DFT results

[PET-MAD-S 1.6 (machine-learned potential)] GaVO4 in I4_1/a: mean atomic volume = 12.3 Å³ per atom
[LDA] CoSi2 in I4/mcm: mean atomic volume = 11.7 Å³ per atom; vs measured: CoSi2 (Fm-3m): volume = 12.87 Å³/atom (diffraction)
[r2SCAN+rVV10] ZrMn2O6 in P-31m (remark: not the ground state; doubtful): effective mass of electrons = 1.16 m_e
[PBEsol] Y2Cu2In in Immm: electronic DOS in a window of about ±0.2 eV centered on the Fermi energy = 0.794 states/eV per atom, G_H = 30.38 GPa, VRH-averaged elastic modulus E = 81.08 GPa, isotropically averaged Drude plasma energy = 4.014 eV, (ρλ)_avg over directions = 13.47 10⁻¹⁶ Ω m², ν_H = 0.334
[r2SCAN] SrNbO3 in R-3c: electronic DOS in a window of about ±0.2 eV centered on the Fermi energy = 0.265 states/eV per atom, energy relative to the I4/mcm phase = 0.050 meV/atom
[r2SCAN] ordered AgSe0.5S0.5 in Cm: theoretical band gap E_g = 0.00 eV
[r2SCAN+D3(BJ)] HfSn3S3Se5 in P3m1, +1% uniaxial strain along [11-20]: ΔE vs. the undeformed cell = 0.863 meV/atom, uniaxial tensile stress (negative in compression) = 1.102 GPa
[rVV10] beta-KrF2 in P4_2/mnm, at 0.5 GPa: mean atomic volume = 19.1 Å³ per atom
[PBEsol] YCuZn in C2/m: bulk modulus K = 86 GPa
[r2SCAN] Hf4Ru in I4/m, at 6 GPa: mean atomic volume = 19.1 Å³ per atom
[PBEsol] Rh2PtCu2Al3 in Cmm2: ρ = 9.479 g/cm³, average nearest-neighbor distance = 2.532 Å, lattice constant a = 5.476 Å, unit cell dimension b = 7.145 Å, lattice constant c = 5.452 Å, average nearest-neighbor distance at the 12-coordinate Rh site = 2.670 Å
[r2SCAN] B7P2As3Sb2 in R3m (remark: doubtful): c-axis phonon thermal conductivity κ_ph at room temperature = 47.15 W m-1 K-1